First-principles data

Within HSE06, Mg4TiN4 (P-1, #2) is found to have a computed band gap of 2.78 eV. Within HSE06, As2S5 (arsenic(V) sulfide) (Fdd2, #43) is found to have a computed band gap of 2.99 eV. Experiment gives As2S5 (amorphous) an optical gap of 2.2 eV (optical absorption edge). Within HSE06, ZnGaAlTe4 (I-4) is found to have a computed band gap of 2.02 eV. Within DD-r2SCANH with spin-orbit coupling, chalcopyrite BeGeP2 is found to have a computed band gap of 1.62 eV. alpha-sodium metaaluminate was studied in r2SCAN, where its computed band gap equals 5.90 eV. Within HSE06, KBiS2 (potassium bismuth disulfide) (R-3m, #166) is found to have a computed band gap of 2.11 eV. When it is measured, the band gap is 1.55 eV (powder, diffuse reflectance). X2-scandium monosilicate (C2/c, #15) was studied in HSE06, where its computed band gap equals 6.43 eV. monoclinic gallium sesquisulfide (Cc, #9) was studied in HSE06, where its computed band gap equals 2.93 eV. As measured, it has a band gap of 3.2 eV. Within r2SCAN, Ag2In2GeS6 (Cc, #9) is found to have a computed band gap of 1.38 eV. As measured, it has a band gap of 2.3 eV (monoclinic). Within HSE06, CaY2BeO5 (Pna21) is found to have a computed band gap of 5.76 eV. Within HSE06, BaSrMgTeO6 (F-43m, #216) is found to have a computed band gap of 4.24 eV. Within r2SCAN, C14 Laves phase NbCo2 is found to have a computed band gap of 0.00 eV. When NbCo2 (MgCu2 type, Fd-3m) is measured, the band gap is 0 eV (a metal, no gap). corderoite (Hg3S2Cl2) was studied in HSE06, where its computed band gap equals 3.15 eV. In experiments on it, the band gap is 2.56 eV (indirect). Within HSE06, Cd2TiO4 (P4322) is found to have a computed band gap of 3.40 eV. Sc4SbTe4 (I4/m, #87) was studied in r2SCAN, where its computed band gap equals 0.00 eV. Within HSE06, tetragonal ADP is found to have a computed band gap of 7.42 eV. Experimentally, NH6PO4 (I-42d) has an optical gap of 6.8 eV (approximate one-photon absorption edge). Within r2SCAN, Mo15Se19 (P63/m) is found to have a computed band gap of 0.00 eV. LiNbO3-type gallium iron oxide was studied in HSE06, where its computed band gap equals 3.83 eV. Experimentally, FeGaO3 (rhombohedral, R3c) has a band gap of 2.26 eV (film, nanostructure, UV-vis absorption). Within HSE06, CaMgF4 (C2/c, #15) is found to have a computed band gap of 9.29 eV. Within HSE06, MgCr3VS8 (R3m) is found to have a computed band gap of 1.02 eV. Within r2SCAN+U, MnAs2O4 (P42/mbc) is found to have a computed band gap of 2.33 eV. Within HSE06, CuSbSe (Pmn2_1, #31) is found to have a computed band gap of 0.00 eV. InNbO3 (R-3, #148) was studied in HSE06, where its computed band gap equals 1.53 eV. Sc2Rh5BeB2 (P4/mbm, #127) was studied in r2SCAN, where its computed band gap equals 0.00 eV. In4AsP3 (Amm2) was studied in G0W0 with spin-orbit coupling, where its computed band gap equals 1.07 eV. Within HSE06, KMgAs (P4/nmm) is found to have a computed band gap of 2.02 eV. Mn3CoGe4 (R3, #146) was studied in r2SCAN, where its computed band gap equals 0.00 eV. Within HSE06, ordered GaAs0.875P0.125 (F-43m, #216) is found to have a computed band gap of 1.43 eV. Rb2LiSbCl6 (Fm-3m, #225) was studied in HSE06, where its computed band gap equals 3.74 eV. La2MgIr2 (C2/c, #15) was studied in HSE06, where its computed band gap equals 0.00 eV. Within r2SCAN, MgAu2SnS4 (P2) is found to have a computed band gap of 1.58 eV. Within HSE06, NaAgF2 (R-3m) is found to have a computed band gap of 3.39 eV.